Calculated properties

CaIn2CdCl6 (space group #146) | PET-OMAD-S (machine-learned potential) | wavenumber of the lowest-lying optical phonon at the Brillouin zone centre (negative if imaginary) 41.59 1/cm
YScIn2N4 (space group #119) | GGA-PBEsol | median photon energy hν for optical transitions 4.733 eV
MgHf2Pt4Zn (space group #166), +2.4% uniaxial strain along [0001], other dimensions held | MACE-MPA-0 (machine-learned potential) | energy relative to the unstrained structure 6.472 meV/atom | applied uniaxial stress (σ > 0 for tension) 4.712 GPa
ZrPdGa (space group P63/mmc) | PET-OMat-S (machine-learned potential) | isotropic shear modulus μ (Hill approximation) 50.31 GPa | E_VRH 133.2 GPa | elastic tensor component C11 237.5 GPa | elastic tensor component C12 99.31 GPa | elastic tensor component C13 83.42 GPa | elastic tensor component C33 154.8 GPa
TiAl2 (space group #65) | r2SCAN meta-GGA | V/N 15.7 A^3/atom [measured: volume = 16.09 Å³/atom (diffraction)]
CrNbF6 (space group P4/mmm), no spin | LAK | density of states within about 0.2 eV of the Fermi energy 1.272 states/eV per atom
AlB2-type vanadium diboride (space group #191), -2.4% biaxial strain in the (0001) plane | WC | wavenumber of the lowest-lying optical phonon at the Brillouin zone centre (negative if imaginary) 497.9 1/cm
manganese silicon nitride (space group #194), on the lattice of MnCN2 | HSE06 hybrid DFT | calculated bandgap 0.00 eV [measured: unstrained MnSiN2 (Pna21): band gap = 3.5 eV (powder, diffuse reflectance)]
Ni2AuCuSn4 (space group #164) | r2SCAN meta-GGA | density 9.511 g/cc | mean nearest-neighbor separation 2.583 Å | lattice parameter a 4.068 Å | c lattice constant 10.39 Å | avg. NN distance at the Ni site (8 neighbors) 2.609 Å
Mn2CoInN (space group #123), +2% biaxial strain in the (001) plane | MN15-L | density of states within about 0.2 eV of the Fermi energy 0.486 states/eV per atom | spin polarization around the Fermi energy -48.72 % | largest local spin magnetic moment μ_spin 3.602 μB
Hf2Zr7C6 (space group #1) | GGA-PBEsol | V/N 15.1 A^3/atom
AgCu2PSe4 (space group #111) | PBEsol+SOC | calculated minimum direct band gap 0.164 eV
C12H4I4O2S4 (space group #2), at 4 GPa | r2SCAN+rVV10 | wavenumber of the lowest-lying optical phonon at the Brillouin zone centre (negative if imaginary) 51.32 1/cm
Ni8AgSn3 (space group #187) | PET-OMat-S (machine-learned potential) | elastic tensor component C44 16.16 GPa | ν_VRH 0.400 | longitudinal acoustic velocity (polycrystalline average) 4.533 km/s | isotropic aggregate VS 1.848 km/s | Debye temperature from elastic wave velocities 259.9 K
MgCoCu2B (space group #123) | GGA-PBEsol | wavenumber of the lowest-lying optical phonon at the Brillouin zone centre (negative if imaginary) -27.04 1/cm
K4Li2AlGaP4 (space group #23), -0.75% biaxial strain in the (001) plane | HSE06 hybrid DFT | lattice parameter a 6.081 Å | lattice parameter b 6.083 Å | c lattice constant 14.87 Å | density 2.360 g/cc | mean nearest-neighbor separation 2.731 Å | minimum distance from Ga to its nearest neighbors 2.435 Å
GeBiSbTe4 (space group #8), -3.6% biaxial strain in the (100) plane, other dimensions held | rev-vdW-DF2 | energy relative to the unstrained structure 25.07 meV/atom | mean in-plane stress (negative in compression) -3.447 GPa
Ti4RuAu (space group #123), +3.6% uniaxial strain along [001] | HSE06 hybrid DFT | density of states within about 0.2 eV of the Fermi energy 0.377 states/eV per atom
SrGaAlSe4 (space group P4/nbm) | MACE-MPA-0 (machine-learned potential) | elastic tensor component C44 19.27 GPa | ν_VRH 0.248 | longitudinal acoustic velocity (polycrystalline average) 3.629 km/s | isotropic aggregate VS 2.101 km/s | Debye temperature from elastic wave velocities 229.1 K
C5H5ClIN (space group #11) | r2SCAN+D3(BJ) | enthalpy of formation -0.16 eV atom⁻¹
Hf6SnBi2 (space group #174) | PET-MAD-S 1.6 (machine-learned potential) | V/N 22.8 A^3/atom
HfZrIr2Co2In2 (space group #115) | HSE06 hybrid DFT | calculated bandgap 0.00 eV
CdMg4S3Te2 (space group #44) | r2SCAN meta-GGA | V/N 27.0 A^3/atom
alpha-niobium dioxide (space group #88) | CAM-B3LYP | calculated minimum direct band gap 4.505 eV
Na2AgCuTe2 (space group #187) | HSE06 hybrid DFT | calculated minimum direct band gap 1.153 eV | hole conductivity effective mass (directional harmonic mean) 0.203 m0
LaZn2 (space group #74) | GGA-PBEsol | V/N 21.0 A^3/atom [measured: volume = 23.00 Å³/atom (diffraction)]
rock-salt neptunium monoselenide | GGA-PBEsol | magnetic moment 2.05 μ_B/atom
MnFe2Al (space group #123) | HISS (remark: doubtful) | V/N 14.3 A^3/atom
Mn4VFeSi2N2 (space group #97) | PET-OMat-S (machine-learned potential) | V/N 10.5 A^3/atom
BaNiCu2 (space group R3m) | r2SCAN meta-GGA | enthalpy of formation -0.02 eV atom⁻¹
Sc3Se2S (space group #71) | MS-B86bl | density of states within about 0.2 eV of the Fermi energy 0.506 states/eV per atom
NbMn2Te6 (space group #12) | rVV10 | avg. NN distance at the Mn site (6 neighbors) 2.685 Å